First-principles data

wurtzite InN [P63mc], (10-10) surface, 9.2 Å film by r²SCAN+D3(BJ)-ATM => calculated smallest direct gap 0.464 eV; vs experiment: bulk InN (P63mc): band gap = 0.7 eV (approximate)
Sb₂Te₃ (antimony telluride) [#62] by HSE06@PBE => calculated smallest direct gap 0.745 eV
MoS₃Se₃W₂ [#8] by HSE06@PBE => calculated smallest direct gap 1.810 eV
GeSi₅ [#44], (100) face, 3.9 Å slab, dangling bonds saturated with H by HSEsol => calculated smallest direct gap 2.842 eV
ordered In₀.₇₅Ga₀.₂₅Te₀.₅Se₀.₅ [#5], (100) face, film thickness 12.2 Å by LDA => calculated smallest direct gap 0.681 eV
alpha-platinum dioxide [#164], two-dimensional crystal, 5-layer by WC => calculated smallest direct gap 1.870 eV
BP (boron phosphide), thin film exposing the (110) face, thickness ~10 Å, As replacing the outermost P atoms by vdW-DF-cx => calculated smallest direct gap 1.717 eV
wurtzite magnesium oxide by PW91 => calculated smallest direct gap 3.541 eV; vs experiment: MgO (Fm-3m): band gap = 8.0 eV (probably optical gap)
Al₂Ga₂N₃P [#156], (112̄0) face, film thickness 6.6 Å by GGA-PBE => calculated smallest direct gap 1.249 eV
ordered Ga₀.₇₅Al₀.₂₅As [#8], (010) face, film thickness 8.2 Å by HSE06@PBE => calculated smallest direct gap 1.875 eV; vs experiment: Ga0.75Al0.25As (alloy, F-43m): band gap = 1.81 eV (film, 300 K, direct, reflectivity)
stishovite (SiO2) [P42/mnm], (110) surface, 14.8 Å film by HSE06@PBE => calculated smallest direct gap 5.862 eV; vs experiment: bulk SiO2 (P42/mnm): optical gap = 8.75 eV (single crystal, 290 K, optical absorption threshold)
ordered W₀.₅Mo₀.₅S₀.₅Te₁.₅ [#26], two-dimensional crystal, layer count 1 by PBE0@PBE => calculated smallest direct gap 2.320 eV
9R-zinc sulfide, (112̄0) face, film thickness 7.5 Å by HSE06+D3(BJ) => calculated smallest direct gap 4.011 eV; vs experiment: bulk ZnS (zinc blende, F-43m): band gap = 3.7 eV
ordered Cd₀.₅Hg₀.₅Se₀.₅Te₀.₅ [#156], (112̄0) face, film thickness 6.8 Å by r²SCAN => calculated smallest direct gap 1.573 eV
HfSn2S5Se [Cm] by HSE06@PBE => calculated smallest direct gap 1.678 eV
β-Ge3N4 [P63/m], (0001) surface, 7.8 Å film by GGA-PBEsol => calculated smallest direct gap 0.633 eV
BiSbSe3 [R3m], sheet, 1 layer by PBE+D3(BJ) => calculated smallest direct gap 1.075 eV
AlGaS₃ [#12], (100) face, film thickness 22.7 Å by HSE06@PBE => calculated smallest direct gap 2.444 eV
half-Heusler yttrium platinum antimonide by GGA-PBEsol => calculated smallest direct gap 0.345 eV; vs experiment: band gap = 0.16 eV (high-temperature resistivity)
YScInN3 [P3m1] by HSE06 => calculated smallest direct gap 3.182 eV
WMoS2Te2 [Cm], sheet, 1 layer by rev-vdW-DF2 => calculated smallest direct gap 1.365 eV
N₂NbSY [#187], (112̄0) face, film thickness 7.3 Å by revPBE => calculated smallest direct gap 0.788 eV
alpha-MoO3 [Pnma], sheet, 2 layers by HSE06@PBE => calculated smallest direct gap 4.175 eV; vs experiment: MoO3 (orthorhombic alpha-MoO3, Pnma): smallest direct gap = 3.2 eV (nanostructure, diffuse reflectance spectroscopy)
AlN (aluminum nitride) [#216], (110) face, film thickness 7.8 Å by HSE06@PBE => calculated smallest direct gap 3.955 eV; vs experiment: AlN (F-43m): smallest direct gap = 5.93 eV (film, spectroscopic ellipsometry)